Calculated properties

Formula, Space group, System, Functional, Remark, Result, observed
trigonal PtPbAsO6, "P312, no. 149", "neutral point defect As(i), 27-atom supercell", HSE06, -, DOS within ~0.4 eV of EF 0.000 states/eV per atom, -
orthorhombic NbRh, "Pmma, no. 51", "(100) surface plane, d_slab = 6.8 Å", SG4, -, electron work function 4.51 eV, -
Nb4WSi3, I4/mcm, "(101) surface, 6.7 Å film", HSE06, doubtful: it includes the strain energy of another functional's geometry, surface formation energy 2.52 J/m², -
monoclinic PdAu2Sn2, "C2/c, no. 15", "neutral point defect V(Au), 30-atom cell, chemical potentials of the pure elements", PET-OMAD-S (machine-learned potential), -, energy of formation 0.40 eV, -
Pd3Ag2Sn, C2/m, -, HSE06, -, DOS within ~0.4 eV of EF 0.241 states/eV per atom, -
stannite Cu2HgSiTe4, -, -, HSE06, -, calculated maximum bandgap in the neighbourhood of the Fermi energy 0.904 eV; calculated energy separation between the highest filled and lowest empty states 0.904 eV, -
monoclinic TiSn2PtS8, "P2/m, no. 10", "neutral point defect Pt(i), 24-atom cell, chemical potentials of the pure elements", MS-B86bl, doubtful: it includes the strain energy of another functional's geometry, energy of formation 1.05 eV, -
YPd3Al2, P63/mmc, "Zn substituting for Pd (4-fold site), 1 in 24", PBEsol, -, DOS within ~0.4 eV of EF 0.433 states/eV per atom, -
tetragonal Ba5Ga, "P4/mmm, no. 123", -, PBEsol, -, unit cell dimension a 4.135 Å; c lattice constant 17.10 Å, -
monoclinic Hf5Se8, "C2/m, no. 12", -, r2SCAN, -, mean atomic volume 23.4 Å³/atom, -
tetragonal Rh2PdZn9, "P4/mmm, no. 123", -, HSEsol, -, DOS within ~0.4 eV of EF 0.314 states/eV per atom, -
Au3In, Pmmn, -, r2SCAN, -, mean atomic volume 18.4 Å³/atom, volume = 17.98 Å³/atom (diffraction)